Computed values

Compound; Symmetry; System; Method; Remark; Result; measured
C2H5NO2; P31; P = 4 GPa; rVV10; -; volume 7.0 Å³/atom; C2H5NO2 (P31) at ambient pressure: volume = 7.84 Å³/atom (295 K, diffraction)
Ca2Sr2Sb2S; I4/mmm; shear strain of +2.25% between the [001] and [110] directions; r2SCAN meta-GGA; -; mean electron mass 0.28 m_e; -
rhombohedral V2O3; -; uniaxial strain ε = +2% along [11-20]; r2SCAN meta-GGA; -; net moment 0.80 μB/atom; -
intermetallic MnFe2PdPt2; P4mm; -; HSE06 hybrid DFT; "not the ground state; doubtful: the cell isn't fully relaxed"; "density of states within about 0.2 eV of the Fermi level 0.326 states/eV per atom; spin polarisation near the Fermi level -45.05 %; largest spin moment on one atom 4.428 μB"; -